| Compound | Symmetry | System | Functional | Remark | Result | expt. |
|---|---|---|---|---|---|---|
| ordered InGaS₀.₅Te₂.₅ | No. 8 | - | PET-OMat-S (machine-learned potential) | - | VRH shear modulus G 12.68 GPa; Young's modulus (Voigt–Reuss–Hill average) 30.95 GPa; Hill-averaged Poisson ratio 0.220; longitudinal acoustic velocity (polycrystalline average) 2.642 km s⁻¹; polycrystalline transverse sound velocity 1.582 km s⁻¹; Debye temperature derived from elastic moduli 160.8 K | - |
| Cs₂PdTe₂(100) surface | No. 71 | 8.1 Å thick film | DFT-PBEsol | - | ionization potential 2.66 eV | - |
| angelellite (Fe₄As₂O₁₁) | No. 2 | - | r2SCAN+rVV10 | not the ground state | largest local magnetic moment (spin contribution) 4.046 μ_B | ordered moment = 3.34 μB (for Fe, neutron powder diffraction) |
| Ti2Pt2InBi | I-42d | (110) surface, 4.4 Å film | DFT-r2SCAN | - | surface formation energy 1.41 J/m² | - |